Calculated properties

Q: What does RPBE give for wurtzite gallium(III) arsenide?
A: The c44 is 30.07 GPa, the Voigt-Reuss-Hill Poisson ratio ν_VRH is 0.223, the Vickers hardness predicted by an empirical model is 5.554 GPa, the polycrystalline longitudinal elastic wave velocity v_l is 4.603 km/s, the speed of sound (shear waves, polycrystal) is 2.749 km/s and the elastic-constant Debye temperature T_D is 311.1 K.
In experiments on GaAs (F-43m), the Poisson's ratio is 0.244 (isotropic average of measured elastic constants), the longitudinal speed of sound is 5.12 km/s and the transverse speed of sound is 3.35 km/s (300 K). In experiments on GaAs (cubic, F-43m), the Debye temperature is 344 K. In experiments on GaAs (sphalerite, F-43m), the Vickers hardness is 7.5 GPa (50 g load).

Q: What does HSE06@PBE give for PbHgS2 in P3m1?
A: The theoretical bandgap is 1.4 eV.